First-principles data

GeSe, nanosheet, +2.25% uniaxial strain along a shortest lattice vector; DFT (PBEsol); in-plane strain perpendicular to the loading direction -1.620 %
ScAlN₂ [R3̄m], +3% uniaxial strain along [11-20], other dimensions held; DFT (PBEsol); directionally averaged hole effective mass (harmonic mean) 0.480 m_e; ΔE vs. the undeformed cell 12.20 meV atom⁻¹; uniaxial stress (tension positive) 12.96 GPa
SiIn [Pm-3m]; PW91 (remark: doubtful: it includes the strain energy of another functional's geometry); formation energy 0.51 eV/atom
α-Al2O3 [R-3c]; LAK; computed Eg^dir 7.100 eV [experiment: band gap 8.8 eV (α, 300 K)]
Sn4Se5S3 [Cm]; DFT (r2SCAN); volume per atom 25.9 Å³/atom
Cs2PtH3F3 [Fmm2]; DFT (PBEsol); compression modulus 17 GPa
Al₄As₃Sb [R3m], at 2 GPa; DFT (r2SCAN); directionally averaged hole effective mass (harmonic mean) 0.281 m_e
MgIn₃ [Pm3̄m]; PET-OMat-S (machine-learned potential); formation energy -0.06 eV/atom
ReWMo₂O₁₂ [I4mm], -1.2% uniaxial strain along [001]; DFT (PBEsol); unit-cell parameter a 7.533 Å; unit cell dimension c 7.675 Å; density ρ 5.749 g/cc; average nearest-neighbor distance 1.825 Å; shortest center-to-vertex distance in the O coordination polyhedron 1.751 Å; longest O–neighbour distance in the first coordination sphere 1.913 Å
Zr2VRu3Si3 [Amm2]; PET-OMat-S (machine-learned potential); formation energy -0.77 eV/atom
Ge₂STe [P4/mmm]; DFT (PBE); formation energy -0.04 eV/atom
VPtNi [Pmmm], +3% biaxial strain in the (001) plane, other dimensions held; DFT (PBEsol); electronic DOS in a window of about ±0.2 eV centered on the Fermi energy 0.895 states/eV per atom; ΔE vs. the undeformed cell 39.53 meV atom⁻¹; half-trace of the in-plane stress tensor (compression negative) 15.32 GPa
VTa [P3̄m1]; DFT (r2SCAN); volume per atom 16.2 Å³/atom
W3MoTe8 [Pmm2]; PBE+D3(BJ); unit-cell parameter a 3.498 Å; unit cell dimension b 13.72 Å; unit cell dimension c 6.061 Å; density ρ 9.524 g/cc; average nearest-neighbor distance 2.721 Å
ReC₂ [P6₃/mmc]; PW91; volume per atom 9.7 Å³/atom
NaS [P6₃/mmc]; PET-MAD-S 1.6 (machine-learned potential); volume per atom 27.2 Å³/atom [experiment: NaS (R-3m): volume 26.23 Å³/atom (diffraction)]
Pb₂SbF [P4/mmm]; DFT (PBEsol); formation energy -0.74 eV/atom
PbF2 [Fm-3m], +2.4% biaxial strain in the (001) plane; SCAN; computed energy gap 4.59 eV [experiment: unstrained PbF2 (cubic, Fm-3m): band gap 5.0 eV]
CdSiBi2 [I-42d]; DFT (r2SCAN); lowest zone-center optical phonon frequency (negative if imaginary) 17.26 cm^-1
hexagonal close-packed Ni, -1.6% biaxial strain in the (11-20) plane; ADP (force field); lowest zone-center optical phonon frequency (negative if imaginary) 139.5 cm^-1
ScGe2TaO6 [Fm-3m]; DFT (PBE); computed Eg^dir 1.689 eV
CoCuSi₂ [Pmc2₁], +2% biaxial strain in the (001) plane, other dimensions held; MACE-MPA-0 (machine-learned potential); ΔE vs. the undeformed cell 8.319 meV atom⁻¹; half-trace of the in-plane stress tensor (compression negative) 5.060 GPa
rutile-type ZrO2 [P42/mnm]; DFT (PBE) (remark: without LO-TO splitting); top zone-centre optical mode 750 cm^-1 [experiment: ZrO2 (monoclinic, P21/c): highest zone-centre phonon 753 cm⁻¹ (powder, Raman spectroscopy)]
WSSe, nanosheet; hybrid DFT (HSE06) (remark: doubtful: the step to a band edge, which was taken from another method's bands, may not hold here); VBM depth below vacuum 5.49 eV